First-principles data

With rSCAN, we obtain for CsHgN₃O₆ in R3, No. 146 a computed smallest direct gap of 2.277 eV.
Calculations on wurtzite ZnTe (-2.4% biaxial strain in the (10-10) plane, other dimensions held) with DD-r2SCANH yield a computed smallest direct gap of 2.497 eV. In the lab, ZnTe (P63mc) shows a band gap of 2.3 eV (nanostructure, micro-photoluminescence of single nanowires at room temperature).
Calculations on Mg₂PbGeO₄ in Cm, No. 8 with HSE06@PBE yield a computed smallest direct gap of 2.573 eV.
Calculations on Sr₂Ca₂AsBiO in I4mm, No. 107 with DFT (PBEsol) yield a computed smallest direct gap of 0.843 eV.
Calculations on GaAl₄PAs₄ in Imm2, No. 44 with r2SCANh yield a computed smallest direct gap of 2.257 eV.
With hybrid DFT (HSE06), we obtain for MgZnSe2 in R3m a computed smallest direct gap of 2.750 eV.
Calculations on SrHOF in P6₃mc, No. 186 (+3% shear strain between [1-100] and [11-20]) with hybrid DFT (HSE06) yield a computed smallest direct gap of 6.605 eV, an energy relative to the unstrained cell of 0.820 meV/atom and a shear stress of 0.641 GPa.
With hybrid DFT (HSE06), we obtain for HgCd₄Se₂Te₃ in R3m, No. 160 (on the lattice of HgZn4Se2Te3) a computed smallest direct gap of 1.066 eV.
With TM, we obtain for Ba₂GaO₃Br in P4/nmm, No. 129 (at 6 GPa) a computed smallest direct gap of 2.488 eV.
Calculations on Ca₃YNP₂ in Immm, No. 71 with HSEsol yield a computed smallest direct gap of 1.586 eV.
With hybrid DFT (HSE06), we obtain for orthorhombic PbZrO₃ (+3% biaxial strain in the (001) plane) a computed smallest direct gap of 3.847 eV, a hole mass (harmonic mean over directions) of 0.650 m_e, an energy relative to the unstrained cell of 15.46 meV/atom and a mean in-plane stress, positive in tension of 5.109 GPa.
Calculations on K₅AgO₂Se in P4/mmm, No. 123 (+2% uniaxial strain along [001], other dimensions held) with PBEsol+D3 yield a computed smallest direct gap of 1.559 eV.
Calculations on KBiHf2O6 in Amm2 with HSE06@PBE yield a computed smallest direct gap of 5.393 eV.
Calculations on Sn3Ge2Si7 in P3m1 (+2% biaxial strain in the (11-20) plane) with HISS+SOC yield a computed smallest direct gap of 0.722 eV.
With GW (G0W0@PBEsol), we obtain for Cu₃ClI₂ in Imm2, No. 44 a computed smallest direct gap of 1.889 eV.
With PBEsol0, we obtain for C₁₄H₂₄Ge₂ in C2/m, No. 12 a computed smallest direct gap of 6.546 eV.